Calculated properties

Compound, Space group, System, Theory, Result, expt.
orthorhombic Ge2N2O, Cmc2_1, -2% uniaxial strain along [010], DFT-HSE06, calculated smallest direct gap 4.601 eV, -
LiMgBO3, P-1, -, DFT-HSE06, calculated smallest direct gap 6.915 eV, -
orthorhombic B4P3N, Imm2, +3% biaxial strain in the (010) plane, DFT-HSE06, calculated smallest direct gap 1.209 eV, -
monoclinic WMgO4, -, "+2% biaxial strain in the (001) plane, other dimensions held", r2SCANh, calculated smallest direct gap 4.768 eV, "unstrained WMgO4 (wolframite, P2/c): band gap 4.06 eV (direct, optical absorption)"
cubic PtLi2H6, Fm-3m, -, DFT-r2SCAN, calculated smallest direct gap 4.920 eV, -
rhombohedral ZnGeN2, R-3m, on the lattice of ZnSiN2, DSH, calculated smallest direct gap 3.387 eV, "unstrained ZnGeN2 (Pna21): band gap 3.2 eV (powder, diffuse reflectance at room temperature)"
In2SbGaAlAs5, Cm, "+4.5% uniaxial strain along [001], other dimensions held", BEEF-vdW, calculated smallest direct gap 0.573 eV, -
RbLiZnS2, C2/c, -, DFT-HSE06, calculated smallest direct gap 3.827 eV, -
ferruccite (NaBF4), Cmcm, -, r2SCAN+D3(BJ)-ATM, calculated smallest direct gap 9.461 eV, -
tetragonal LaSbO4, I4_1/a, -, AM05, calculated smallest direct gap 2.934 eV, -
cubic ZnPbRb2F6, Fm-3m, -, TASK, calculated smallest direct gap 6.779 eV, -
Sr2Cu2MgO2Se2, I4/mmm, -, DFT-HSE06, calculated smallest direct gap 2.439 eV, -
tetragonal Na5PS, P4/mmm, -, GW (G0W0 from r2SCAN), calculated smallest direct gap 2.033 eV, -
tetragonal Li2CsTeCl, I4mm, -, DFT-HSE06, calculated smallest direct gap 3.574 eV, -
AgZnVO4, I-4, +0.8% biaxial strain in the (100) plane, r2SCAN+rVV10, calculated smallest direct gap 2.564 eV, -
AlGa3S6, P1, -, rSCAN, calculated smallest direct gap 2.433 eV, -
monoclinic HgCu2SiSeS2Te, Cm, -, DFT-HSE06, calculated smallest direct gap 1.277 eV, -
cubic CaGeO3, Pm-3m, on the lattice of CaSiO3, r2SCAN50, calculated smallest direct gap 10.57 eV, -
cubic ordered Ge0.125Si0.875, P-43m, -1.2% uniaxial strain along [111], GLLB-SC, calculated smallest direct gap 0.577 eV, -
In3GaSb4, I-42m, -, DFT-HSE06, calculated smallest direct gap 0.314 eV; hole mass (harmonic mean over directions) 0.047 m_e, -
orthorhombic PtK2S2, Cmc2_1, -, DFT-PBEsol, calculated smallest direct gap 1.702 eV, -
ScIn3AlN5, R3m, "+3% uniaxial strain along [1-100], other dimensions held", DFT-HSE06, "calculated smallest direct gap 1.345 eV; energy relative to the unstrained cell 9.703 meV/atom; uniaxial stress, positive in tension 7.133 GPa", -
CsLuS2, R-3m, -, r2SCAN50, calculated smallest direct gap 6.317 eV, -
CsCuTe, P-6m2, -, evGW0@r2SCAN, calculated smallest direct gap 1.441 eV, -
FeSi-type RuSi, -, +0.5% uniaxial strain along [110], GLLB-SC, calculated smallest direct gap 0.431 eV, unstrained RuSi (P213): band gap 0.31 eV (activated resistivity)
Ga2STe2, I41md, on the lattice of In2STe2, DD-PBE0, calculated smallest direct gap 1.399 eV, -
rhombohedral La2S3, R-3, on the lattice of Lu2S3, RS-DDH, calculated smallest direct gap 3.133 eV, "unstrained La2S3 (γ, Th3P4-defect structure, I-43d): optical gap 2.9 eV"
Mg3HgO4, Pmmm, -, DFT-HSE06, calculated smallest direct gap 2.818 eV, -
rhombohedral LaCsSeTe, R3m, -, DFT-HSE06, calculated smallest direct gap 2.879 eV, -
trigonal CdKSbCl6, P312, -1% biaxial strain in the (0001) plane, DFT-r2SCAN, calculated smallest direct gap 3.780 eV, -
tetragonal ordered MgS0.5Se0.5, I4_1/amd, at 2 GPa, DFT-r2SCAN, calculated smallest direct gap 2.997 eV, -
ScInN2, R-3m, at 4 GPa, DFT-HSE06, calculated smallest direct gap 4.009 eV, -